First-principles data

S1 Se1 Sn1 (P2/m), under uniaxial strain of +3% in the [001] direction, other dimensions fixed by PBE+D3 (remark: without LO-TO splitting) => highest phonon wavenumber at q = 0 (without LO–TO splitting) 290 cm⁻¹
tantalum niobium carbide (Ta3NbC4) (Pm-3m) by DFT (r2SCAN) => N(EF) 0.336 states/eV per atom
zinc-blende GaN, ε_biax = +2.4% in the (110) plane by GFN1-xTB (tight binding) => cell volume per atom 13.3 Å3/atom; vs expt.: unstrained GaN (P63mc): volume = 11.52 Å³/atom (diffraction)
Al2SeS (P-6m2), +2.25% biaxial strain in the (0001) plane, other dimensions held by GW (G0W0@PBE) => computed lowest direct bandgap 3.100 eV